First-principles data

| Crystal | Space group | System | Functional | Remark | Result | experimental value |
|---|---|---|---|---|---|---|
| Sr2ErMoO6 | P2_1/c | - | r²SCAN+rVV10 | - | mass density 6.54 g/cm^3; energy relative to competing phases -2 meV atom⁻¹ | - |
| BaZrN2 | P4/nmm | bands: hse06, direction: fastest, kelvin: 300, field: 100, length: 50 | ensemble Monte Carlo (on r²SCAN's valleys corrected by HSE06) | still rising where the simulation ends | peak drift velocity v_p of electrons 1.93 10⁷ cm/s | - |
| K2SnO2 | P-1 | - | G0W0 with spin-orbit coupling | - | calculated band gap 3.2 eV | - |
| Ti5CoSb2 | I4/mcm | - | DFT (r2SCAN) | - | net magnetization 0.3 μ_B/atom | - |
| CaYO2(O2) | Cm | (0 1 0) face | DFT (r2SCAN) | a learned potential puts a cut that couldn't be used 0.30 J/m² lower | CBM depth below vacuum (semi-local functional) 4.66 eV; ionisation potential from a semi-local functional 5.21 eV | - |
| BaPd3Ag2 | P6/mmm | - | DFT (r2SCAN) | - | shear modulus of elasticity 39 GPa; elastic modulus 103 GPa | - |
| Li4Ag7Cd | P-1 | - | DFT (r2SCAN) | - | mass density 7.39 g/cm^3; energy relative to competing phases 13 meV atom⁻¹; atomisation energy per atom 2.43 eV/atom; total DOS at the Fermi energy 0.28 per eV per atom | - |
| La3Pd2Cu3 | P-62m | - | DFT (r2SCAN) | - | net magnetization 0.0 μ_B/atom | - |
| MgHgTe2 | R3m | C_i defect | the study of a defect (r²SCAN+rVV10, against HSE06's band edges) | - | ΔE_f of the defect at midgap under optimal growth conditions for its formation 4.80 eV; formation energy of the interstitial with the Fermi level at midgap, referenced to the pure element 4.80 eV | - |
| YHf4N6 | Cmcm | - | DFT (r2SCAN) | - | net magnetization 0.0 μ_B/atom | - |
| CoPt3Si8 | Pm-3m | - | DFT (r2SCAN) | - | E_surf for the lowest-energy termination of the most easily formed face 0.95 J m-2; electron work function for the energetically most favorable surface orientation and termination 4.69 eV | - |
| rhombohedral LaAlO3 | R-3c | interstitial Ag | the study of a defect (r²SCAN, against HSE06's band edges) | - | ΔE_f of the defect at midgap under optimal growth conditions for its formation 8.19 eV; formation energy of the interstitial with the Fermi level at midgap, referenced to the pure element 8.19 eV | - |
| Tl2Hg5Te8(1 0 0) | I-4m2 | - | r²SCAN+rVV10 | - | specific surface energy 0.3 J m-2 | - |
| Tl3NdS3 | P2_1/m | - | r²SCAN+rVV10 | - | shear modulus of elasticity 13 GPa; elastic modulus 32 GPa | - |
| Bi12NiIn3O28 | P1 | (301) surface | DFT (r2SCAN) | - | specific surface energy 0.7 J m-2 | - |
| CsBiO2 | C2/c | - | DFT (r2SCAN) | - | shear modulus of elasticity 12 GPa; elastic modulus 31 GPa | - |
| Ag2ZnGeTeS3 | Cm | - | r²SCAN+rVV10 | - | mass density 5.22 g/cm^3; energy relative to competing phases 70 meV atom⁻¹; atomisation energy per atom 3.33 eV/atom | - |
| KAu4Sn2(0 0 1) | I-4c2 | - | DFT (r2SCAN) | - | WF 2.9 eV | - |
| TiRhAs | Pnma | - | DFT (r2SCAN) | - | shear modulus of elasticity 82 GPa; elastic modulus 216 GPa | - |
| barite-type BaCrO4 | - | - | hybrid DFT (HSE06) | - | calculated band gap 4.4 eV | band gap 2.63 eV (powder, UV-visible diffuse reflectance) |
| D019 Fe3Ga | P63/mmc | - | DFT (r2SCAN) | - | enthalpy of formation -0.1 eV/atom | - |
| UAl4 | Imma | (121) surface | DFT (r2SCAN) | - | specific surface energy 1.3 J m-2 | - |
| Sr5Pb3 | I4/mcm | - | DFT (r2SCAN) | - | shear modulus of elasticity 19 GPa; elastic modulus 45 GPa | - |
| Hf2Zr8MnSb5(1 0 0) | I422 | - | DFT (r2SCAN) | - | ΔE_F* (r2SCAN) -3.128 eV | - |
| MnRuAs | P-62m | - | DFT (r2SCAN) | - | mass density 8.65 g/cm^3; energy relative to competing phases -75 meV atom⁻¹; atomisation energy per atom 4.52 eV/atom; total DOS at the Fermi energy 0.20 per eV per atom | - |
| CdSc2S4 | Fd-3m | - | hybrid DFT (HSE06) | - | calculated direct gap E_g^dir 1.97 eV; calculated fundamental gap including spin–orbit effects 1.94 eV | optical gap 2.3 eV (spinel, optical absorption), band gap 2.3 eV (spinel) |
| Cd4ZnTe5 | I-4 | - | DFT (r2SCAN) | - | net magnetization 0.0 μ_B/atom | - |
| SrSi4O9 | P321 | ion: Cu, by: interstitial, directions: 1 | r²SCAN (on a learned potential's structures, which DFT didn't relax again where its forces were small, with any size correction from that potential's own relaxations) | here with no correction for the supercell's size | copper interstitial migration energy along the most favorable pathway 1.157 eV | - |
| ferroelectric KH2AsO4 | - | - | r²SCAN+rVV10 | - | K_0 31 GPa | - |
| HgZn3Se4 | Pmn21 | Ag on Zn's site | the study of a defect (r²SCAN+rVV10, against HSE06's band edges, with one trapped carrier's self-interaction removed) | - | ΔE_f of the defect at midgap under optimal growth conditions for its formation 0.41 eV | - |
| Mg2RhAg | P4/mmm | - | r²SCAN+rVV10 | - | net magnetization 0.0 μ_B/atom | - |
| YHf4N | C2/c | - | DFT (r2SCAN) | - | net magnetization 0.0 μ_B/atom | - |